Formula; Space group; System; Functional; Remark; Maximum atom-resolved spin moment [Bohr magnetons]; expt.
NaCr3Fe2O8; R-3m, no. 166; -; PBE+U; -; 4.190; -
CuH4VO4; P-1; -; rVV10; doubtful; 1.496; -
Cu2MnV3O8; P31c, no. 159; -; r2SCAN meta-GGA; -; 4.430; -
Na2NiTiO4; P2/m, no. 10; -; RPBE+U; -; 1.795; -
CdMn3Se4; P3m1, no. 156; +2.4% biaxial strain in the (0001) plane, other dimensions held; r2SCAN meta-GGA; -; 4.509; -
chromium(III) iodide (CrI3); -; two-dimensional (2D) nanosheet, +3% biaxial strain in its plane; DFT (PBE); -; 3.227; -
Gd3GaSb3; Cmce, no. 64; -; PBE+U; -; 6.970; -
MnTe; I-4m2; at 3 GPa; r2SCAN meta-GGA; -; 4.202; MnTe (P63/mmc): ordered moment = 4.62 μB (for Mn, at 2 K, by neutron diffraction, on a single crystal)